Task: estimate the r2SCAN meta-GGA result for AlTaO4 (Pbcn).
Answer: softest optical mode frequency at q = 0 (negative if unstable) 89.77 cm⁻¹

Task: estimate the EAM (force field) result for rhombohedral Pt₃PdFe₃ (R3).
Answer: G_Hill 55.08 GPa, modulus of elasticity (Hill average) 152.8 GPa, elastic stiffness constant C11 325.9 GPa, elastic stiffness constant C12 186.8 GPa, elastic stiffness constant C13 162.7 GPa and elastic stiffness constant C33 345.8 GPa

Q: What does DFT (PBE) give for orthorhombic Sr₂ZrPbO₆ (Amm2) (remark: doubtful: it includes the strain energy of another functional's geometry)?
A: The E_f is -2.43 eV atom⁻¹.

Task: estimate the DFT (PBE) result for tetragonal NbZrCrN₃ (I4mm) ((001)-plane biaxial strain: +1%) (remark: doubtful: differences from other cells or methods may come from unequal k-meshes, smearings or other settings).
Answer: largest on-site spin moment 2.222 μ_B

Task: estimate the DFT (PBEsol) result for monoclinic GaTaO₄ (C2) (remark: doubtful: it includes the strain energy of another functional's geometry).
Answer: E_f -2.25 eV atom⁻¹

Q: What does DFT (PBEsol) give for tetragonal K₂PdCl₄ (P4/mmm) (+1.5% biaxial strain in (001), no Poisson relaxation) (remark: without LO-TO splitting)?
A: The highest Γ-point phonon frequency is 333 cm⁻¹.
In the lab, unstrained K2PdCl4 (P4/mmm) shows a highest zone-centre phonon of 332 cm⁻¹ (powder, far-infrared spectrum).

Task: estimate the DFT (PBEsol) result for monoclinic TaAsO (P2₁/c).
Answer: E_f -1.30 eV atom⁻¹

Task: estimate the optB88-vdW result for hexagonal AlB₇N₈ (P-6m2) (at p = 1.5 GPa).
Answer: directionally averaged hole effective mass (harmonic mean) 1.361 m0

Q: What does DFT (PBEsol) give for hexagonal NbMnSi (P-62m) (+3% biaxial strain in (0001), no Poisson relaxation)?
A: The mean nearest-neighbour distance is 2.484 angstrom, the d_min(Nb–first shell) is 2.628 angstrom and the largest Nb–ligand distance in the first coordination shell is 2.892 angstrom.

Task: estimate the r2SCAN meta-GGA result for monoclinic ordered Ga₀.₅Al₀.₅As (Cm).
Answer: effective mass of electrons 0.11 m0

Q: What does DFT (PBE) give for tetragonal In₆Sb₅Bi (P-4m2)?
A: The G_Hill is 18.21 GPa, the modulus of elasticity (Hill average) is 46.67 GPa, the elastic stiffness constant C11 is 63.34 GPa, the elastic stiffness constant C12 is 16.01 GPa, the elastic stiffness constant C13 is 27.39 GPa and the elastic stiffness constant C33 is 51.93 GPa.

Q: What does revPBE give for orthorhombic Ta₂O₅ (Cmmm) ((001)-plane biaxial strain: +2.25%)?
A: The softest optical mode frequency at q = 0 (negative if unstable) is -119.8 cm⁻¹, the mean electronic dielectric constant ε∞ is 5.388 and the zero-frequency electronic refractive index (directional average) is 2.321.
Experimentally, unstrained Ta2O5 (phase not stated) has an electronic permittivity of 4.84 (refractive index squared) and a refractive index of 2.28 (at 400 nm).

Q: What does DFT (PBE) give for trigonal Zn₃SeTe₂ (P-3m1)?
A: The density of states N(E) averaged over approximately EF ± 0.2 eV is 0.416 states/eV per atom.

Task: estimate the MACE-MPA-0 (machine-learned potential) result for hexagonal ordered FeSn₀.₅Ge₀.₅ (P-6m2).
Answer: E_f -0.01 eV atom⁻¹

Q: What does PET-OMat-S (machine-learned potential) give for Ir2CoNi5Si8 (Pm) (+1.5% biaxial strain in the (001) plane)?
A: The E_strained − E_unstrained is 4.816 meV/atom and the half-trace of the in-plane stress tensor (compression negative) is 3.914 GPa.

Q: What does DFT (PBE) give for ilmenite MgTiO₃ (remark: doubtful)?
A: The directionally averaged hole effective mass (harmonic mean) is 2.658 m0.

Q: What does DFT (PBE) give for TiTaO4 (I-4m2)?
A: The cell parameter a is 3.928 angstrom, the unit-cell edge length c is 9.895 angstrom, the density is 6.369 g/cm3, the mean nearest-neighbour distance is 2.007 angstrom, the d_min(O–first shell) is 2.000 angstrom and the largest O–ligand distance in the first coordination shell is 2.097 angstrom.

Q: What does DFT (PBE) give for cubic Laves phase HfZn₂?
A: The bulk modulus is 111 GPa.

Q: What does AM05 give for rhombohedral PdAl (R-3m)?
A: The E_f is -0.73 eV atom⁻¹.
Experimentally, PdAl (phase not stated) has a formation enthalpy of -39 kcal/mol (298 K).

Task: estimate the DFT-LDA result for trigonal In₂GaAs₃ (P3m1).
Answer: E_f -0.22 eV atom⁻¹

Task: estimate the r²SCAN+rVV10 result for monoclinic BiVAs₂Cl₂ (Pm) (remark: doubtful: it includes the strain energy of another functional's geometry).
Answer: E_f -0.54 eV atom⁻¹

Task: estimate the MACE-MPA-0 (machine-learned potential) result for tetragonal CuZnCr₄O₈ (I-4m2) (+3.6% biaxial strain in (100), no Poisson relaxation) (remark: doubtful).
Answer: E_strained − E_unstrained 28.23 meV/atom and half-trace of the in-plane stress tensor (compression negative) 10.91 GPa

Q: What does DFT (PBEsol) give for rhombohedral FeMnSSe (R3m) ((10-10)-plane biaxial strain: -1.2%)?
A: The out-of-plane strain normal to (10-10) is 1.206 %.

Task: estimate the PBEsol+D3(BJ) result for hexagonal ordered GaTe₀.₅Se₀.₅ (P-6m2).
Answer: V/N 25.7 Å^3/atom

Task: estimate the HSE06@PBE result for a nanosheet of Ge₄NBr₄Cl (remark: doubtful).
Answer: valence band maximum below the vacuum level 6.25 eV

Task: estimate the DFT (PBE) result for rhombohedral BiAlO₃ (R3m) (+3% biaxial strain in (0001), no Poisson relaxation).
Answer: theoretical minimum direct band gap 3.121 eV

Q: What does HSE06 hybrid DFT give for trigonal ordered WS₁.₅Se₀.₅ (P3m1)?
A: The theoretical minimum direct band gap is 1.985 eV.

Task: estimate the SevenNet-l3i5 (machine-learned potential) result for GaCu2Zn (P4/mmm) (on the lattice of NiCu2Zn) (remark: without LO-TO splitting).
Answer: highest Γ-point phonon frequency 262 cm⁻¹

Q: What does rev-vdW-DF2 give for α-BeCl₂ (Ibam) (remark: without LO-TO splitting)?
A: The highest Γ-point phonon frequency is 680 cm⁻¹.

Task: estimate the DFT (PBE) result for α-Zr (remark: doubtful: it includes the strain energy of another functional's geometry).
Answer: energy relative to bcc -84.75 meV/atom

Task: estimate the GFN1-xTB (tight binding) result for tetragonal B₂NAs (P-4m2).
Answer: theoretical band-gap energy 2.05 eV

Q: What does HSE06 hybrid DFT give for tetragonal InGa₅Sc₂N₈ (P-42m)?
A: The theoretical minimum direct band gap is 3.265 eV.